Simulation summary

| compound | space group | system | functional | remark | result | measured |
|---|---|---|---|---|---|---|
| rhombohedral ZrAlCN | R3m | - | DFT (r2SCAN) | - | mean atomic volume 11.0 Å³ per atom | - |
| tetragonal MoGeSi | I4mm | - | DFT-PBEsol | - | electronic density of states near the Fermi level (within about 0.2 eV) 0.123 states/eV per atom; G_VRH 168.2 GPa; Young's modulus (Voigt–Reuss–Hill average) 393.5 GPa; c11 379.8 GPa; c12 112.1 GPa; c13 92.67 GPa | - |
| lithium fluoride | - | at a pressure of 5 GPa | DFT-PBE | - | mean atomic volume 7.9 Å³ per atom | LiF (Fm-3m) at ambient pressure: volume = 8.17 Å³/atom (diffraction) |
| rhombohedral germanium carbide | R-3m | ε_[0001] = -1.2%, uniaxial | PBEsol on HSE06 bands+SOC | doubtful | isotropically averaged electron mobility μ_e at 300 K 414.2 cm²/Vs; electron mobility along the stress direction at 300 K 535.5 cm²/Vs; μ_p at 300 K (isotropic average) 569.7 cm²/Vs; hole mobility parallel to the applied stress at 300 K 119.0 cm²/Vs; μ_p (⊥ stress, avg., 300 K) 795.0 cm²/Vs | - |
| MgZnSe2 | P3m1 | -0.5% biaxial strain in the (0001) plane | DFT-PBEsol | - | hole conductivity effective mass (directional harmonic mean) 0.335 mₑ; G_VRH 18.95 GPa; Young's modulus (Voigt–Reuss–Hill average) 51.14 GPa; c11 84.01 GPa; c12 45.24 GPa | - |
| InGaN2 | R-3m | -1% biaxial strain in the (0001) plane | PBEsol on HSE06 bands+SOC | - | isotropically averaged electron mobility μ_e at 300 K 638.7 cm²/Vs; mean mobility of electrons parallel to the strained plane at T = 300 K 628.5 cm²/Vs; out-of-plane component of the electron mobility μ_n under in-plane strain (300 K) 659.2 cm²/Vs; μ_p at 300 K (isotropic average) 67.81 cm²/Vs; average hole drift mobility in the plane of strain at 300 K 64.52 cm²/Vs | - |
| tetragonal Al₃NAs₂ | I-4m2 | - | DFT-PBEsol | - | lowest optical-branch frequency at the BZ center (negative for an imaginary mode) 78.59 cm⁻¹; isotropic average of the lattice thermal conductivity tensor at 300 K 15.79 W/m-K; κ_L perpendicular to c at 300 K 18.77 W/m-K; average κ_L at 300 K (isotopically pure) 15.79 W/m-K | - |
| cubic barium chloride | - | - | DFT-PBEsol | - | mean atomic volume 31.7 Å³ per atom | volume = 32.95 Å³/atom (diffraction) |
| rock salt zirconium nitride | - | at a pressure of 2.5 GPa | PET-OMAD-S (machine-learned potential) | - | K_0 254 GPa | ZrN (Fm-3m) at ambient pressure: bulk modulus = 248 GPa |
| cubic lithium oxide | Fm-3m | - | PBE0@PBE | - | calculated band gap E_g 7.36 eV | band gap = 8.0 eV |
| zinc-blende GaAs | F-43m | +1.2% uniaxial strain along [110] | DFT (LDA) | - | mean atomic volume 22.3 Å³ per atom | unstrained GaAs (F-43m): volume = 22.59 Å³/atom (diffraction) |
| AlB3N4 | Cm | - | PET-OMAD-S (machine-learned potential) | - | longitudinal acoustic velocity (polycrystalline average) 13.07 km s⁻¹; transverse elastic wave velocity in the polycrystal 7.890 km s⁻¹; Debye temperature from elastic wave velocities 1357 K | - |
| rhombohedral In₂ScYN₄ | R-3m | - | PET-OMAD-S (machine-learned potential) | - | mean atomic volume 12.6 Å³ per atom | - |
| TiAl3-type Ga₃Ta | - | - | DFT-PBE | - | electronic density of states near the Fermi level (within about 0.2 eV) 0.220 states/eV per atom; average Fermi velocity 3.734 10⁵ m/s | - |
| tetragonal Ni₂YSi₂ | I4/mmm | - | DFT-PBEsol | without LO-TO splitting | highest-frequency Γ mode without LO–TO splitting 400 cm⁻¹ | - |
| zinc blende silicon carbide | - | -2.4% (001) biaxial strain | GW (G0W0 from PBE) | - | calculated band gap E_g 1.98 eV | unstrained SiC (3C, F-43m): band gap = 2.2 eV (bulk) |
| rock-salt NbC | Fm-3m | +2.4% uniaxial strain along [110], other dimensions held | MEAM (force field) | - | strain energy 11.53 meV per atom; uniaxial stress (tension positive) 12.69 GPa | - |
| B1 rubidium iodide | - | - | DFT-PBEsol | - | G_VRH 5.27 GPa; Young's modulus (Voigt–Reuss–Hill average) 13.64 GPa; c11 27.36 GPa; c12 2.90 GPa; c44 2.75 GPa; Poisson's ratio (Voigt–Reuss–Hill average) 0.294 | shear modulus = 4.99 GPa (rock salt, 295 K, Hill average of measured single-crystal constants, ultrasonic pulse), Young's modulus = 13 GPa (polycrystal, 298 K), C11 = 25.6 GPa (rock-salt, single crystal, 300 K), C12 = 3.6 GPa (NaCl structure, single crystal, 4.2 K, adiabatic), C44 = 2.8 GPa (rock-salt), Poisson's ratio = 0.298 (rock salt, 300 K, Hill average of measured single-crystal constants, ultrasonic pulse) |
| cubic ZnAlLi₂ | F-43m | superlattice, 1/1 stacking | DFT-PBEsol | - | Poisson's ratio (Voigt–Reuss–Hill average) 0.179; longitudinal acoustic velocity (polycrystalline average) 5.831 km s⁻¹; transverse elastic wave velocity in the polycrystal 3.647 km s⁻¹; Debye temperature from elastic wave velocities 490.6 K | - |
| orthorhombic MgPd₂Ca₂ | Immm | - | DFT-PBEsol | - | electronic density of states near the Fermi level (within about 0.2 eV) 0.417 states/eV per atom; G_VRH 26.50 GPa; Young's modulus (Voigt–Reuss–Hill average) 69.35 GPa; Poisson's ratio (Voigt–Reuss–Hill average) 0.308; longitudinal acoustic velocity (polycrystalline average) 4.478 km s⁻¹; transverse elastic wave velocity in the polycrystal 2.357 km s⁻¹ | - |
| rhombohedral HgBeS₂ | R3m | - | LAK | - | mean atomic volume 20.5 Å³ per atom | - |
| orthorhombic Pd₂V | Immm | - | PET-OMAD-S (machine-learned potential) | - | G_VRH 88.68 GPa; Young's modulus (Voigt–Reuss–Hill average) 233.5 GPa; Poisson's ratio (Voigt–Reuss–Hill average) 0.317; longitudinal acoustic velocity (polycrystalline average) 5.596 km s⁻¹; transverse elastic wave velocity in the polycrystal 2.900 km s⁻¹; Debye temperature from elastic wave velocities 402.4 K | - |
| wurtzite zinc sulphide | P6₃mc | at a pressure of 7.5 GPa | GW (G0W0 from PBE) | - | calculated band gap E_g 3.82 eV | ZnS (2H, P63mc) at ambient pressure: band gap = 3.91 eV (2 K, gap at Gamma) |
| zinc oxide | - | +2.4% (0001) biaxial strain | GW (G0W0 from PBE) | - | calculated E_g (direct) 1.953 eV | unstrained ZnO (adamantine, P63mc): band gap = 3.3 eV (300 K) |
| niobium | - | - | DFT-PBEsol | - | EPC constant λ 1.386; electron mean free path at 300 K 2.751 nm | electron–phonon coupling constant = 0.97 (empirical, from tunnelling and Tc data) |
| silver | - | -1.5% (001) biaxial strain | DFT-PBEsol | - | product of resistivity and electron mean free path in the ab plane 8.364 10⁻¹⁶ Ω m²; c-axis resistivity–mean free path product 8.294 10⁻¹⁶ Ω m² | - |
| famatinite Cu₃SbS₄ | I-42m | at a pressure of 4 GPa | DFT-PBEsol | - | electronic density of states near the Fermi level (within about 0.2 eV) 0.214 states/eV per atom | - |
| tetragonal HfZr₂CN₂ | I4/mmm | - | DFT (LDA) | - | mean atomic volume 11.7 Å³ per atom | - |
| cubic VNb | Pm-3m | - | PET-OMat-S (machine-learned potential) | - | c11 201.5 GPa; c12 142.7 GPa; c44 -26.73 GPa | - |
| hexagonal TaTiN₂ | P-6m2 | in the unit cell of HfTaN₂ | DFT (r2SCAN) | - | electronic density of states near the Fermi level (within about 0.2 eV) 0.486 states/eV per atom; average Fermi velocity 3.440 10⁵ m/s; direction-averaged Drude plasma frequency 3.938 eV; bare in-plane plasma frequency ω_p,ab 3.166 eV; c-axis Drude plasma frequency 5.146 eV; product of resistivity and electron mean free path, averaged over directions 12.62 10⁻¹⁶ Ω m² | - |
| trigonal Zr₂CB | P-3m1 | in the unit cell of Zr₂CN | DFT-PBEsol | - | electrical resistivity at 300 K 20.1 μΩ-cm | - |
| rhombohedral LaKTe₂ | R-3m | - | DFT-PBEsol | - | mean atomic volume 37.7 Å³ per atom | volume = 38.36 Å³/atom (diffraction) |